Simulation summary

Calculations on CaCdZn6S8 (P-42m) with DFT-PBE yield an elastic constant C13 of 51.81 GPa, an elastic constant C33 of 81.04 GPa, an elastic constant C44 of 26.36 GPa, a Poisson's ratio (Hill average) of 0.344, a longitudinal speed of sound in a polycrystal of 4.904 km/s and a transverse speed of sound in a polycrystal of 2.389 km/s. Calculations on SnGeO4 (P-421m) with DFT-PBEsol yield an elastic constant C13 of 151.4 GPa, an elastic constant C33 of 465.5 GPa, an elastic constant C44 of 105.1 GPa, a Poisson's ratio (Hill average) of 0.282, a longitudinal speed of sound in a polycrystal of 7.260 km/s and a transverse speed of sound in a polycrystal of 4.003 km/s. With DFT-PBEsol, we obtain for WCoAl2 (P4/mmm) an elastic constant C13 of 167.8 GPa, an elastic constant C33 of 217.9 GPa, an elastic constant C44 of 120.5 GPa, a Poisson's ratio (Hill average) of 0.319, a longitudinal speed of sound in a polycrystal of 5.733 km/s and a transverse speed of sound in a polycrystal of 2.958 km/s. With DFT-PBEsol, we obtain for NbTiN2 (P4/mmm) (in the HfTiN2 lattice) an elastic constant C13 of 105.3 GPa, an elastic constant C33 of 551.4 GPa, an elastic constant C44 of 119.9 GPa, a Poisson's ratio (Hill average) of 0.252, a longitudinal speed of sound in a polycrystal of 8.229 km/s and a transverse speed of sound in a polycrystal of 4.738 km/s. With DFT (LDA), we obtain for Sc2Ge2S5 (P-3m1) an elastic constant C13 of 26.00 GPa, an elastic constant C33 of 76.00 GPa and an elastic constant C44 of 19.40 GPa. Calculations on VS2 (P-3m1) with vdW-DF-C09 yield an elastic constant C13 of 20.38 GPa, an elastic constant C33 of 58.92 GPa, an elastic constant C44 of 25.18 GPa and a Poisson's ratio (Hill average) of 0.196. With DFT (LDA), we obtain for In2SeS (P-6m2) an elastic constant C13 of 14.79 GPa, an elastic constant C33 of 39.23 GPa, an elastic constant C44 of 9.32 GPa and a Poisson's ratio (Hill average) of 0.282. With DFT-PBEsol, we obtain for ScGa2AlN4 (P-42m) an elastic constant C13 of 145.0 GPa, an elastic constant C33 of 228.9 GPa and an elastic constant C44 of 105.1 GPa. Calculations on Cu2ClI (P3m1) with GFN1-xTB (tight binding) yield an elastic constant C13 of 39.56 GPa, an elastic constant C33 of 83.75 GPa and an elastic constant C44 of 11.00 GPa. With DFT-PBEsol, we obtain for L10 PdHg an elastic constant C13 of 137.2 GPa, an elastic constant C33 of 169.1 GPa, an elastic constant C44 of 62.67 GPa, a Poisson's ratio (Hill average) of 0.381, a longitudinal speed of sound in a polycrystal of 3.636 km/s and a transverse speed of sound in a polycrystal of 1.595 km/s. With DFT-PBEsol, we obtain for ScInN2 (P4/mmm) an elastic constant C13 of 127.3 GPa, an elastic constant C33 of 308.8 GPa and an elastic constant C44 of 130.1 GPa. Calculations on InGaS2 (P-3m1) with PBE+D3(BJ) yield an elastic constant C13 of 11.26 GPa, an elastic constant C33 of 38.39 GPa and an elastic constant C44 of 9.77 GPa. Calculations on Cd2Zn2S3Se (P3m1) with DFT-PBEsol yield an elastic constant C13 of 45.06 GPa, an elastic constant C33 of 124.7 GPa and an elastic constant C44 of 16.13 GPa. Calculations on HfTiN2 (P4/mmm) with DFT (r2SCAN) yield an elastic constant C13 of 124.0 GPa, an elastic constant C33 of 609.9 GPa, an elastic constant C44 of 148.1 GPa, a Poisson's ratio (Hill average) of 0.236, a longitudinal speed of sound in a polycrystal of 7.270 km/s and a transverse speed of sound in a polycrystal of 4.272 km/s. With DFT-PBEsol, we obtain for BaLaAlO4 (I4mm) an elastic constant C13 of 104.2 GPa, an elastic constant C33 of 233.8 GPa, an elastic constant C44 of 63.33 GPa, a Poisson's ratio (Hill average) of 0.291, a longitudinal speed of sound in a polycrystal of 6.094 km/s and a transverse speed of sound in a polycrystal of 3.310 km/s. Calculations on AlB2-type VB2 with DFT-PBEsol yield an elastic constant C13 of 134.0 GPa, an elastic constant C33 of 515.3 GPa, an elastic constant C44 of 238.8 GPa, a Poisson's ratio (Hill average) of 0.170, a longitudinal speed of sound in a polycrystal of 11.04 km/s and a transverse speed of sound in a polycrystal of 6.966 km/s. With PBE+D3(BJ), we obtain for InGaSe2 (P-3m1) an elastic constant C13 of 10.94 GPa, an elastic constant C33 of 36.17 GPa, an elastic constant C44 of 8.93 GPa and a Poisson's ratio (Hill average) of 0.261. Calculations on YI (P-3m1) with r²SCAN+D3(BJ) yield an elastic constant C13 of 8.77 GPa, an elastic constant C33 of 37.73 GPa, an elastic constant C44 of 6.62 GPa and a Poisson's ratio (Hill average) of 0.358. Calculations on Al3P2As (P3m1) with DFT (LDA) yield an elastic constant C13 of 45.30 GPa, an elastic constant C33 of 163.0 GPa and an elastic constant C44 of 39.45 GPa. Calculations on Ga2TeS (R-3m) with DFT-PBEsol yield an elastic constant C13 of 51.29 GPa, an elastic constant C33 of 83.63 GPa, an elastic constant C44 of 24.10 GPa, a Poisson's ratio (Hill average) of 0.352, a longitudinal speed of sound in a polycrystal of 3.958 km/s and a transverse speed of sound in a polycrystal of 1.890 km/s. When Se (P3121) is measured, the C13 is 26.2 GPa (hexagonal, single crystal, 300 K), the C33 is 83.6 GPa (single crystal), the C44 is 14.9 GPa (hexagonal, single crystal, 300 K), the Poisson's ratio is 0.27 (trigonal, isotropic value calculated from elastic data) and the longitudinal speed of sound is 3350 m/s (293 K). When Se (amorphous) is measured, the transverse speed of sound is 0.96 km/s (290 K). With DFT (r2SCAN), we obtain for Se (P3121) (remark: doubtful: it relaxed to a cell whose proportions differ from the given one's by over 8%) an elastic constant C13 of 14.16 GPa, an elastic constant C33 of 81.68 GPa, an elastic constant C44 of 14.69 GPa, a Poisson's ratio (Hill average) of 0.269, a longitudinal speed of sound in a polycrystal of 2.344 km/s and a transverse speed of sound in a polycrystal of 1.317 km/s. Calculations on BeCd3Zn2S6 (P3m1) with DFT-PBEsol yield an elastic constant C13 of 48.47 GPa, an elastic constant C33 of 141.6 GPa, an elastic constant C44 of 20.04 GPa, a Poisson's ratio (Hill average) of 0.347, a longitudinal speed of sound in a polycrystal of 4.764 km/s and a transverse speed of sound in a polycrystal of 2.307 km/s. With DFT (r2SCAN), we obtain for Be3CdS3Se (R3m) an elastic constant C13 of 40.64 GPa, an elastic constant C33 of 192.9 GPa, an elastic constant C44 of 33.13 GPa, a Poisson's ratio (Hill average) of 0.270, a longitudinal speed of sound in a polycrystal of 5.992 km/s and a transverse speed of sound in a polycrystal of 3.362 km/s. Calculations on Al2PAs (R3m) with DFT-PBEsol yield an elastic constant C13 of 42.19 GPa, an elastic constant C33 of 153.4 GPa, an elastic constant C44 of 37.39 GPa, a Poisson's ratio (Hill average) of 0.273, a Vickers hardness (empirical estimate) of 6.416 GPa and a longitudinal speed of sound in a polycrystal of 6.659 km/s. With DFT-PBE, we obtain for Ge5Si9 (R3m) an elastic constant C13 of 31.78 GPa, an elastic constant C33 of 170.0 GPa, an elastic constant C44 of 51.80 GPa, a Poisson's ratio (Hill average) of 0.205, a Vickers hardness (empirical estimate) of 8.682 GPa and a longitudinal speed of sound in a polycrystal of 6.757 km/s. With DFT-PBE, we obtain for TaNbRu2 (P4/mmm) an elastic constant C13 of 177.5 GPa, an elastic constant C33 of 334.4 GPa, an elastic constant C44 of 73.49 GPa, a Drude plasma energy (mean over directions) of 5.590 eV, a Drude plasma energy (in the basal plane) of 5.666 eV and a Drude plasma energy (along c) of 5.435 eV. With DFT-PBEsol, we obtain for ZnSiN2 (P3m1) an elastic constant C13 of 90.87 GPa, an elastic constant C33 of 401.6 GPa, an elastic constant C44 of 73.02 GPa, a Poisson's ratio (Hill average) of 0.281, a longitudinal speed of sound in a polycrystal of 8.006 km/s and a transverse speed of sound in a polycrystal of 4.421 km/s. With vdW-DF-C09, we obtain for TlRbH2 (P4/mmm) an elastic constant C13 of 1.25 GPa, an elastic constant C33 of 69.21 GPa, an elastic constant C44 of 5.44 GPa, a Poisson's ratio (Hill average) of 0.268, a longitudinal speed of sound in a polycrystal of 2.514 km/s and a transverse speed of sound in a polycrystal of 1.416 km/s. With DFT-PBEsol, we obtain for Ga2AlPAs2 (I-4m2) an elastic constant C13 of 54.42 GPa, an elastic constant C33 of 117.2 GPa and an elastic constant C44 of 56.43 GPa. Calculations on CuZn2AlSe4 (I-42m) with DFT (LDA) yield an elastic constant C13 of 61.49 GPa, an elastic constant C33 of 101.0 GPa, an elastic constant C44 of 43.77 GPa, a Poisson's ratio (Hill average) of 0.313, a longitudinal speed of sound in a polycrystal of 4.732 km/s and a transverse speed of sound in a polycrystal of 2.471 km/s. With DFT-PBEsol, we obtain for MgZnSn2O6 (R3) an elastic constant C13 of 89.64 GPa, an elastic constant C33 of 219.1 GPa, an elastic constant C44 of 49.42 GPa, a Poisson's ratio (Hill average) of 0.320, a longitudinal speed of sound in a polycrystal of 6.240 km/s and a transverse speed of sound in a polycrystal of 3.208 km/s. With DFT-PBE, we obtain for KAlF4 (I-4m2) an elastic constant C13 of 8.12 GPa, an elastic constant C33 of 25.36 GPa and an elastic constant C44 of 1.60 GPa.